DFT-PBE run on NiMnCl4 (space group Cmmm, No. 65) finished: lattice constant a = 8.237 Å, lattice constant b = 8.340 Å, lattice constant c = 3.621 Å, density = 3.410 g/cm³, mean distance to the nearest neighbour = 2.436 Å, shortest distance from Mn to its first shell of neighbours = 2.474 Å
DFT-PBEsol run on In2NiO4 (space group I4/mmm, No. 139) finished: net moment = 0.07 μB/atom
DFT-PBE run on ordered In0.75Ga0.25N (space group Pm, No. 6), +1% isotropic strain within the (001) plane finished: energy relative to the unstrained cell = 2.107 meV/atom, mean in-plane stress, positive in tension = 2.230 GPa
DFT (LDA) run on Sn (space group P63/mmc, No. 194) finished: volume = 32.9 Å³/atom; vs experiment: Sn (I41/amd): volume = 27.05 Å³/atom (diffraction)
DFT-PBEsol run on InBNAs (space group R3m, No. 160), P = 2 GPa finished: density of states within about 0.2 eV of the Fermi level = 0.176 states/eV per atom
rev-vdW-DF2 run on Ti4S5Se3 (space group P3m1), P3m1 order with 30% unlike pairs (remark: doubtful: it includes the strain energy of another functional's geometry) finished: energy relative to the P3m1 order with 25% unlike pairs = -9.158 meV/atom
DFT-PBE run on MnTb3B7 (space group Cmcm, No. 63) finished: lattice constant a = 3.449 Å, lattice constant b = 15.82 Å, lattice constant c = 9.335 Å
DFT-PBEsol run on ordered Mg0.5Cd0.25Zn0.25O (space group P4mm, No. 99), ε_[110] = +0.8%, uniaxial finished: energy relative to the unstrained cell = 0.313 meV/atom, uniaxial stress, positive in tension = 1.276 GPa
SCAN run on NbZrPb2O6 (space group P4/mmm, No. 123) finished: density of states within about 0.2 eV of the Fermi level = 0.387 states/eV per atom
DFT-PBE run on RuWNb2O8 (space group Pmmm, No. 47) (remark: doubtful: it includes the strain energy of another functional's geometry) finished: energy of formation = -1.99 eV/atom
DFT-PBEsol run on Al2InP3 (space group Imm2, No. 44) finished: volume = 21.9 Å³/atom
DFT-PBEsol run on TiAs (space group Fm-3m, No. 225), using the ZrAs cell parameters finished: elastic constant C44 = 37.33 GPa
DFT-r2SCAN run on cubic Cs3Sb (space group Fm-3m, No. 225), ε_[110] = -1%, uniaxial (remark: doubtful) finished: hole mass (harmonic mean over directions) = 0.780 m_e
Tersoff (force field) run on ordered Si0.5Ge0.5 (space group Ama2, No. 40), ε_[100] = +1.6%, uniaxial finished: lowest optical phonon at the zone centre (negative if imaginary) = 123.7 cm⁻¹
DFT-PBEsol run on SnPtMn (space group P42/mmc, No. 131) finished: net moment = 1.41 μB/atom; vs experiment: SnPtMn (F-43m): net moment = 1.14 μB/atom
DFT-PBE run on ordered W0.5Mo0.5S2, nanosheet, using the WMoSe4 cell parameters finished: ionization energy = 5.61 eV